Computed values

DFT (PBE) gives cubic CsTlCl3 (Pm-3m, cubic) a volume of 34.8 Å³ per atom.
DFT (PBEsol) predicts that orthorhombic CrNbS4 (Cmmm, orthorhombic) has a volume of 18.3 Å³ per atom.
PBE+D3(BJ) predicts that YTaBr7Cl (P1) (-2.4% biaxial strain in the (100) plane) has a volume of 31.7 Å³ per atom.
DFT (PBEsol) predicts that monoclinic LaYSc8Ga2N12 (C2/m, monoclinic) has a volume of 11.9 Å³ per atom.
PET-OMat-S (machine-learned potential) gives hexagonal Co6PtNi (P-6m2, hexagonal) (-1% uniaxial strain along [11-20]) a volume of 11.4 Å³ per atom.
rSCAN gives tetragonal InAlBi2 (P-4m2, tetragonal) (+2.4% biaxial strain in the (001) plane) a volume of 36.3 Å³ per atom.
r2SCAN meta-GGA gives cubic Mn3SnC (Pm-3m, cubic) (remark: doubtful) a volume of 14.3 Å³ per atom.
In experiments on RbBr (Fm-3m) at ambient pressure, the volume is 40.65 Å³/atom (diffraction). LAK gives rock-salt RbBr (at 0.5 GPa) a volume of 39.6 Å³ per atom.
DFT (PBE) gives triclinic Co2Ir2NiCu3 (P1, triclinic) (-0.8% biaxial strain in the (001) plane) a volume of 12.3 Å³ per atom.
rVV10 predicts that Au3Ge (Fm-3m) (at 15 GPa) has a volume of 16.9 Å³ per atom.
DFT (PBEsol) gives BVO4 (I-4) a volume of 15.1 Å³ per atom.
DFT (PBEsol) gives trigonal AuCuSn2 (P-31m, trigonal) a volume of 20.5 Å³ per atom.